## SiGe (space group C2/c)
LDA results
mean atomic volume: 20.9 Å³ per atom

## AlGa7N4P4 (space group P3m1, trigonal)
r²SCAN results
mean atomic volume: 15.4 Å³ per atom

## Li2NaInI4 (space group P2/m)
PBEsol results
mean atomic volume: 31.1 Å³ per atom

## Cd5MgSe3Te3 (space group P3m1)
PBEsol results
mean atomic volume: 30.9 Å³ per atom

## Rb4ClBr3 (space group Pm-3m), +1.2% uniaxial strain along [110]
BEEF-vdW results
mean atomic volume: 43.3 Å³ per atom

## ScMgNO (space group P4/mmm, tetragonal)
r2SCAN+D3(BJ)-ATM results
mean atomic volume: 10.5 Å³ per atom

## MgBaN4 (space group C2, monoclinic)
MS-PBEl results
mean atomic volume: 15.8 Å³ per atom

## V2TaC3 (space group P4/nmm, tetragonal)
r²SCAN results
mean atomic volume: 9.8 Å³ per atom

## BeRbCl3 (space group Cmc2_1, orthorhombic), uniaxial strain ∥ [001]: +2.4%
PET-OMat-S (machine-learned potential) results
mean atomic volume: 29.6 Å³ per atom

## MgBeSn2P2As2 (space group P1)
HISS+SOC results
mean atomic volume: 23.1 Å³ per atom

## fluorite-type NiSi2
r²SCAN results
mean atomic volume: 13.0 Å³ per atom
lab value: volume 13.17 Å³/atom (diffraction)

## AuTa (space group P4/nmm, tetragonal)
LDA results
mean atomic volume: 16.9 Å³ per atom